hexagonal ScRuGa in P-62m, no. 189 by HISS => calculated band gap 0.00 eV
SnSe in P3m1, +2.4% biaxial strain in the (0001) plane by DFT (LDA) (remark: doubtful: it relaxed to a cell whose proportions differ from the given one's by over 8%) => lowest optical phonon at the zone centre (negative if imaginary) 129.0 cm⁻¹
trigonal ZrReSeTe3 in P3m1, no. 156 by v2-sregTM => density of states within about 0.2 eV of the Fermi level 0.607 states/eV per atom
MgHg2O3 in P3m1 by MS-B86bl => volume 15.9 Å³/atom
tetragonal Ca4La2AlInO2 in I4/mmm, no. 139 by hybrid DFT (HSE06) => bulk modulus 60 GPa
orthorhombic Ag3Bi in Pmmn, no. 59 by DFT (r2SCAN) => volume 20.6 Å³/atom
monoclinic InGa3NAs3 in Pm, no. 6 by DFT-PBEsol => density of states within about 0.2 eV of the Fermi level 0.062 states/eV per atom
orthorhombic Al2In2N2PAs in Pmm2, no. 25 by MACE-MPA-0 (machine-learned potential) (remark: doubtful: it relaxed to a cell whose proportions differ from the given one's by over 8%; without LO-TO splitting) => highest zone-center phonon 625 cm-1
α-AuTi3 by DFT (r2SCAN) => volume 16.7 Å³/atom [measured: volume 17.83 Å³/atom (diffraction)]
cubic AgIn2AlF6 in Fm-3m, no. 225 by DFT (LDA) (remark: doubtful) => hole mass (harmonic mean over directions) 6.268 m_e
tetragonal LaFeMnSi2 in I-4m2, no. 119 by hybrid DFT (HSE06) (remark: doubtful) => volume 18.6 Å³/atom
VMoIrAu in Pmmm by DFT-PBEsol (remark: without LO-TO splitting) => highest zone-center phonon 224 cm-1
tetragonal HfTiHg in P4/nmm, no. 129, on the lattice of HfTiAg by DFT (r2SCAN) => lowest optical phonon at the zone centre (negative if imaginary) 70.11 cm⁻¹
MgCdSSe in R3m by PET-MAD-S 1.6 (machine-learned potential) => mean lattice thermal conductivity at 300 K 9.590 W/(m K), lattice thermal conductivity across the c axis at 300 K 10.65 W/(m K), lattice thermal conductivity along the c axis at 300 K 7.475 W/(m K), mean lattice thermal conductivity at 300 K with a single isotope of each element 9.934 W/(m K)
trigonal AlAsSnSe in P3m1, no. 156 by PBEsol+D3(BJ) (remark: doubtful: it relaxed to a cell whose proportions differ from the given one's by over 8%; without LO-TO splitting) => highest zone-center phonon 363 cm-1
trigonal CdHg3Zn4Te8 in P3m1, no. 156 by PET-OMat-S+D3(BJ) (machine-learned potential) => lowest optical phonon at the zone centre (negative if imaginary) 13.33 cm⁻¹
tetragonal Tl2SbBi in I-42d, no. 122 by AM05 (remark: doubtful: it includes the strain energy of another functional's geometry) => formation energy 0.17 eV/atom
SrNi2SiGe in Fmm2 by PBEsol+DMFT => largest lasting moment of a d shell in the paramagnet 0.063 μB, largest instantaneous moment of a d shell 0.975 μB, mass enhancement of the quasiparticles 1.177
LiAcPb2Se4 in I4/mmm by DFT-PBEsol => calculated smallest direct gap 0.614 eV
fluorite-type LaH2 in Fm-3m by hybrid DFT (HSE06) (remark: doubtful: it includes the strain energy of another functional's geometry) => formation energy -0.74 eV/atom [measured: formation enthalpy -48.3 kcal/mol, or -0.698 eV/atom (298 K)]
orthorhombic KSrPdAg in Amm2, no. 38 by DFT (r2SCAN) => resistivity at 300 K 28.2 μΩ cm
Ca4Mg4Sn3Ge in I4mm by hybrid DFT (HSE06) => calculated band gap 0.22 eV
NbW2S4Te2 in Cm by r2SCAN+rVV10 => formation energy -0.78 eV/atom
rhombohedral Ti2GeC in R3m, no. 160 by LAK => density of states within about 0.2 eV of the Fermi level 0.413 states/eV per atom, mean Fermi velocity 4.964 10⁵ m/s